First-principles data

compound, space group, theory, volume [Å³/atom], experiment
rhombohedral AuPSi, R3m, r²SCAN+rVV10, 20.0, -
orthorhombic C₄FeSc₃, Immm, DFT-r2SCAN, 11.2, "volume = 11.16 Å³/atom (293 K, diffraction)"
tetragonal CaNNi, P4/mmm, DFT-r2SCAN, 14.8, CaNNi (P42/mmc): volume = 14.98 Å³/atom (diffraction)
orthorhombic CeCs₂S₃, Cmc2₁, r²SCAN+rVV10, 36.9, -
RbHSe, Pmc21, r²SCAN+rVV10, 24.4, -
orthorhombic Ir₁₅Li₂Mo₃, Cmmm, DFT-r2SCAN, 14.1, -
monoclinic Cl₂Li₃N₃, C2/m, DFT-r2SCAN, 14.1, -
hexagonal AgGeLa₃O₇, P6₃, DFT-r2SCAN, 14.7, -
monoclinic BaF₂O₅P₂, C2, DFT-r2SCAN, 17.4, -
orthorhombic Cl₄PbSr, Pmn2₁, r²SCAN+rVV10, 25.6, -
tetragonal AgBi₂I₃O₂, I4/mmm, r²SCAN+rVV10, 25.6, -
Cs3LiAg2Te3, P3m1, r²SCAN+rVV10, 36.8, -
triclinic F₅NaOTe, P1, DFT-r2SCAN, 15.0, -
tetragonal K₃NbO₈, I4̄2m, r²SCAN+rVV10, 14.6, -
tetragonal H₂Pd₄Sc, I4/m, DFT-r2SCAN, 12.3, -
Ru2Os6B10H, P-3m1, DFT-r2SCAN, 9.4, -
hexagonal RuSc₃Te₂Y₃, P6̄2m, DFT-r2SCAN, 24.6, -
monoclinic F₈Hf₇O₁₀, P2₁/m, DFT-HSE06, 13.5, -
monoclinic F₁₀Lu₂Zr, C2/m, DFT-r2SCAN, 17.5, -
trigonal InNb₆S₈, P3̄, r²SCAN+rVV10, 18.1, -
orthorhombic Ba₃GeTe, Pnma, DFT-r2SCAN, 41.8, -
orthorhombic LaNaO₄Zr, Pnma, DFT-r2SCAN, 14.0, -
Cu2Al, I4/mmm, DFT-r2SCAN, 12.3, -
cubic Br₆Cs₂IrTl, Fm3̄m, DFT-r2SCAN, 35.4, -